Computed values

Q: What does DFT-PBEsol give for Y2Sc2GaN5 in Cm, no. 8?
A: The average volume per atom is 12.3 Å3/atom.

Q: What does DFT (LDA) give for Pb4SSeTe2 in Pmm2?
A: The average volume per atom is 28.9 Å3/atom.

Q: What does DFT-PBE give for rock-salt ScN in Fm-3m (-3% biaxial strain in the (001) plane)?
A: The average volume per atom is 10.9 Å3/atom.
Experiment gives unstrained ScN (Fm-3m) a volume of 10.94 Å³/atom (diffraction).

Task: estimate the PBE+D3(BJ) result for ordered In0.25Ga0.75Te0.25Se0.75 in P3m1, no. 156 (-1.5% (0001) biaxial strain).
Answer: average volume per atom 26.5 Å3/atom

Task: estimate the DFT-PBE result for In6PAs3Sb2 in P3m1, no. 156 (+1.2% (0001) biaxial strain).
Answer: average volume per atom 25.4 Å3/atom

Q: What does Tersoff (force field) give for ordered Si0.5Ge0.5 in Pmm2, no. 25 (+0.8% (001) biaxial strain)?
A: The average volume per atom is 21.5 Å3/atom.

Task: estimate the DFT-PBEsol result for ordered Zr0.5Ti0.5O2 in R-3m, no. 166.
Answer: average volume per atom 10.0 Å3/atom

Task: estimate the DFT-PBEsol result for Al3As2Sb in P3m1, no. 156 (uniaxial [0001] strain of -1.5%).
Answer: average volume per atom 24.8 Å3/atom

Q: What does MACE-MPA-0 (machine-learned potential) give for CoSe in Cmcm, no. 63 (+2% (001) biaxial strain)?
A: The average volume per atom is 15.4 Å3/atom.
Measurements on unstrained CoSe (P63/mmc) find a volume of 15.12 Å³/atom (diffraction).

Task: estimate the DFT-PBE result for LiBiO3 in R-3c, no. 167.
Answer: average volume per atom 12.7 Å3/atom

Q: What does DFT (LDA) give for protoenstatite (MgSiO3)?
A: The average volume per atom is 10.5 Å3/atom.
When it is measured, the volume is 11.19 Å³/atom (diffraction).

Task: estimate the DFT-PBE result for AgIn in R-3m.
Answer: average volume per atom 21.6 Å3/atom

Task: estimate the DFT-r2SCAN result for perovskite LaYO3 (input space group Pnma, No. 62).
Answer: average volume per atom 15.3 Å3/atom

Q: What does SevenNet-l3i5 (machine-learned potential) give for Al2NP in P3m1, no. 156 (+0.75% (0001) biaxial strain)?
A: The average volume per atom is 14.8 Å3/atom.

Q: What does DFT-PBEsol give for ordered InP0.6Sb0.4 in Cm, no. 8 (+3.6% (001) biaxial strain)?
A: The average volume per atom is 29.8 Å3/atom.

Q: What does GFN1-xTB (tight binding) give for InGa3Al2P6 in Cm (+0.8% biaxial strain in the (100) plane)?
A: The average volume per atom is 22.8 Å3/atom.